We ran HSEsol on a (010) slab of Cu₂SiSeTe₂ (space group Cmc2₁) (10.5 Å film) and found that its valence band maximum below the vacuum level is 5.30 eV.
When a 2D sheet of ZnB₂C₈N₈ is calculated with HSE06, the valence band maximum below the vacuum level is 10.82 eV.
We ran LDA on a sheet of ZrS2 (space group R-3m) (4 layers) and found that its valence band maximum below the vacuum level is 6.43 eV. In the lab, ZrS2 (P-3m1) shows an ionisation energy of 6.9 eV (single crystal, (001) face, photoemission threshold).
We ran LDA on a (112̄0) slab of ordered Mg₀.₅Hg₀.₅I (space group R3̄m) (12.3 Å film) and found that its valence band maximum below the vacuum level is 5.26 eV.
We ran TM on a (112̄0) slab of CaAuAs (space group P6₃mc) (11.0 Å film) and found that its valence band maximum below the vacuum level is 3.99 eV.
We ran r2SCAN+D3(BJ) on a (110) slab of ZnTiO₃ (space group P1̄) (11.7 Å film) and found that its valence band maximum below the vacuum level is 6.33 eV.
We ran TASK on a (010) slab of ordered Mg₀.₂Zn₀.₈O (space group Immm) (6.4 Å film) and found that its valence band maximum below the vacuum level is 4.71 eV.
We ran HSE06+D3(BJ) on a 2D sheet of Hf₃PtS₈ (space group P2/m) (1 layer) and found that its valence band maximum below the vacuum level is 6.80 eV.